[DFT (PBE)] YGeTe (P4/nmm, #129): computed electronic band gap = 0.00 eV
[HSE06 hybrid DFT] GeF₂ (P2₁3, #198): computed electronic band gap = 5.54 eV
[r2SCAN+rVV10] Cs3BiO4 (I-42m): computed electronic band gap = 2.19 eV
[r2SCAN+D4] (SF₃)(BF₄) (R3m, #160): computed electronic band gap = 6.23 eV
[r2SCAN+rVV10] GdCo(NH₂)₆ (R-3, #148): computed electronic band gap = 2.27 eV
[HSE06 hybrid DFT] K2PtSbAs (P21): computed electronic band gap = 1.02 eV
[HSE06 hybrid DFT] Hf5Sn2Te2S10 (C2/m): computed electronic band gap = 0.88 eV
[GW (G₀W₀@HSE06)] K₃Ag₃Bi₂ (R-3m, #166), start: HSE06: computed electronic band gap = 1.71 eV
[DD-r2SCANH] NaScSi₂O₆ (C2/c, #15): computed electronic band gap = 9.21 eV
[DD-RSH-CAM with spin-orbit coupling] ordered GeSe₀.₅S₀.₅ (R3m, #160): computed electronic band gap = 0.50 eV; vs measured: GeSe0.5S0.5 (alloy, Pnma): band gap = 1.28 eV (optical absorption)
[r2SCAN meta-GGA] ZnZrF₆ (R-3, #148): computed electronic band gap = 6.62 eV
[G0W0 with spin-orbit coupling] NaLu2TaO6 (P21): computed electronic band gap = 6.43 eV
[r2SCAN meta-GGA] Ba₃IrSi₃N₃ (P6₃/m, #176): computed electronic band gap = 0.39 eV
[HSE06 hybrid DFT] KBaP (F-43m): computed electronic band gap = 1.76 eV
[HSE06 hybrid DFT] CsKCu₄P₂ (R3m, #160): computed electronic band gap = 2.32 eV
[r2SCAN meta-GGA] LiBrF₄ (P4₂/m, #84): computed electronic band gap = 3.94 eV
[r2SCAN meta-GGA] BAsO3 (R3): computed electronic band gap = 5.27 eV
[HSE06 hybrid DFT] CuGaS₂ (Pmc2₁, #26): computed electronic band gap = 1.90 eV; vs measured: CuGaS2 (chalcopyrite, I-42d): band gap = 2.5 eV
[r2SCANh] Cu₂AlTe₂I (I-4m2, #119): computed electronic band gap = 1.78 eV
[r2SCAN meta-GGA] CuNiRh₂Te₂ (P-4m2, #115): computed electronic band gap = 0.00 eV
[r2SCAN+U] Li5Cr8Mo3O19 (P1): computed electronic band gap = 2.44 eV
[HSE06+D3] PtBr4 (Fdd2): computed electronic band gap = 0.41 eV
[HSE06 hybrid DFT] Ba₂SrY₄O₉ (R3, #146): computed electronic band gap = 5.24 eV
[DFT (PBE)] alpha-Na₂MgPb: computed electronic band gap = 0.00 eV; vs measured: band gap = 0 eV (metallic, no gap)
[r2SCAN meta-GGA] Li₂PdSb₂ (P2₁/c, #14): computed electronic band gap = 0.25 eV
[DFT (PBE)] LaPd₂Zn (Cmcm, #63): computed electronic band gap = 0.00 eV
[GW (G₀W₀@r2SCAN)] LuSn2NbO6 (R3m): computed electronic band gap = 4.02 eV
[DFT (PBE)] K₂TaCl₆ (Fm-3m, #225): computed electronic band gap = 0.00 eV
[HSE06 hybrid DFT] CsICl (I4/mmm, #139): computed electronic band gap = 3.09 eV
[r2SCAN+rVV10] CaMgP₂Se₆ (Pc, #7): computed electronic band gap = 2.40 eV
[HSE06 hybrid DFT] Na₂CeF₆ (P321, #150): computed electronic band gap = 4.45 eV
[TASK] elpasolite Rb₂NaYF₆ (Fm-3m, #225): computed electronic band gap = 10.56 eV